| compound | symmetry | case | method | remark | result | lab value |
|---|---|---|---|---|---|---|
| ordered Ta0.5Nb0.5O2 | #65 | - | r2SCAN+rVV10, from the optical spectrum | - | plasma energy of the free electrons 4.73 eV | - |
| double perovskite CeCl6Cs2Na | - | - | r2SCAN+rVV10 | - | density 3.34 g/cm³; energy above competing phases 1 meV/atom; cohesive energy 4.00 eV/atom | - |
| B2OsRu | #44 | - | r2SCAN meta-GGA | - | volume 10 Å³/atom | - |
| BaNa2S4Zr | #122 | - | HSE06 hybrid DFT | - | calculated band gap 3.6 eV | - |
| zavaritskite (BiFO) | - | - | vdW-DF-cx | - | formation energy -1.9 eV/atom | - |
| AgLi3Te2 | #115 | element: Ag | PBEsol, harmonic | - | frequency of the lowest optical phonon at the zone's centre by PBEsol (negative if imaginary) 49 cm⁻¹; highest phonon at Γ without the LO shift by PBEsol 357 cm⁻¹; lowest phonon among the waves that double the cell (negative if imaginary) by PBEsol 29 cm⁻¹; most imaginary phonon (negative, or 0 if there is none) by PBEsol 0 cm⁻¹; top of the phonon spectrum by PBEsol 364 cm⁻¹; mean phonon frequency by PBEsol 179 cm⁻¹ | - |
| BaF6Pb | #12 | - | r2SCAN meta-GGA | - | change of the mean refractive index with pressure 17.17 10⁻³ per GPa; largest stress-optic coefficient 22.75 per TPa; largest acousto-optic figure of merit for longitudinal sound 25.68 10⁻¹⁵ s³/kg; largest Brillouin figure n⁷p²/ρv 189.2 10⁻⁹ m² s/kg | - |
| BeGe2Hf3Tc3 | #189 | - | r2SCAN with the coupling to phonons | - | Sommerfeld coefficient γ in r2SCAN 18.61 mJ/(mol K²) | - |
| KCo2As2 | I4/mmm | - | DFT (PBEsol) | - | logarithmic mean energy of the phonons that couple 16.4 meV; product of λ and the phonons' mean square energy 87 meV² | - |
| InSnO3F | Amm2 | - | r2SCAN+rVV10 | - | formation energy -2.1 eV/atom | - |
| ClHRa | #129 | - | r2SCAN meta-GGA | - | calculated band gap 4.0 eV | - |
| MgGaGe | P4/nmm | - | r2SCAN meta-GGA | - | density 4.66 g/cm³; energy above competing phases 206 meV/atom; cohesive energy 2.78 eV/atom; states at Fermi level 0.37 per eV per atom | - |
| HfIN | #11 | orbitals: Hf I N | r2SCAN+D4 | - | share of N p at the top of a free layer's filled states 13 %; share of Hf s at the bottom of a free layer's empty states 5 %; share of Hf d at the bottom of a free layer's empty states 83 %; share of I s at the bottom of a free layer's empty states 0.0 %; share of I p at the bottom of a free layer's empty states 3 %; share of N s at the bottom of a free layer's empty states 1 % | - |
| SrZn2 | #191 | - | isotropic Eliashberg theory in PBEsol | - | superconducting temperature by isotropic Eliashberg theory 0.9 K | - |
| Co3LiMoO5 | #15 | - | derived from harmonic phonons (r2SCAN+U, with PBEsol+U's Born charges) | - | harmonic heat capacity per volume at 298 K by r2SCAN+U 3.44 MJ/(m³·K) | - |
| PtRe3 | #194 | - | DFT (PBE) | - | magnetic moment 0.0 μB/atom | - |
| NaBF4 | I41/a | - | r2SCAN meta-GGA | - | volume 11 Å³/atom | NaBF4 (Cmcm): volume = 12.11 Å³/atom (diffraction) |
| Cl8Ga2Sn | #12 | - | optB86b-vdW | - | formation energy -1.3 eV/atom | - |
| AsCa2Pd | #225 | - | r2SCAN meta-GGA | - | formation energy -0.9 eV/atom | - |
| Rb2NaBiCl6 | Fm-3m | - | HSE06 hybrid DFT | - | calculated least direct gap 4.90 eV | - |
| LiHCO2·H2O | #38 | - | HSE06 hybrid DFT | - | calculated least direct gap 6.66 eV | - |
| CuF5KLi | #38 | - | HSE06 hybrid DFT | - | formation energy -2.2 eV/atom | - |
| Ba4CsNb3O12 | #166 | - | HSE06 hybrid DFT | - | calculated band gap 6.0 eV | - |
| BCaNaO3 | #189 | - | r2SCAN meta-GGA | - | static dielectric constant 6 | - |
| Sc2HfSe4 | P21/m | - | r2SCAN+rVV10 | - | magnetic moment 0.0 μB/atom | - |
| PRhTh | #109 | - | isotropic Eliashberg theory in PBEsol | - | superconducting temperature by isotropic Eliashberg theory 4.6 K | - |
| Ru2NbGa | I4/mmm | - | r2SCAN meta-GGA | - | magnetic moment 0.0 μB/atom | - |
| AtLuO | #12 | - | HSE06 hybrid DFT | - | calculated band gap 3.2 eV | - |
| monoclinic Ag2Mo2O7 | #14 | - | r2SCAN meta-GGA | - | magnetic moment 0.0 μB/atom | - |
| CaIn4Pd | #63 | - | r2SCAN meta-GGA | - | calculated band gap 0.0 eV | - |
| K2Ti2O5 | C2/m | gap: G0W0 | the Bethe-Salpeter equation (on r2SCAN's bands) | - | binding energy of the lowest singlet exciton by the Bethe-Salpeter equation 1.514 eV; height of the first bright exciton above the lowest singlet 0.000 meV; separation of the lowest singlet from the first that isn't dark 0.000 meV; total oscillator strength of the first bright exciton 0.13 per nm³; best-polarised oscillator strength of the first bright exciton 0.4 per nm³; height of the lowest singlet exciton above the lowest triplet 46.6 meV | - |
| SrTe | #194 | - | r2SCAN with independent particles and HSE06's gap, where absorption reaches 1 per μm | by direct transitions alone, 0.60 eV above the indirect gap | photon energy at which absorption reaches 1 per μm 3.24 eV | - |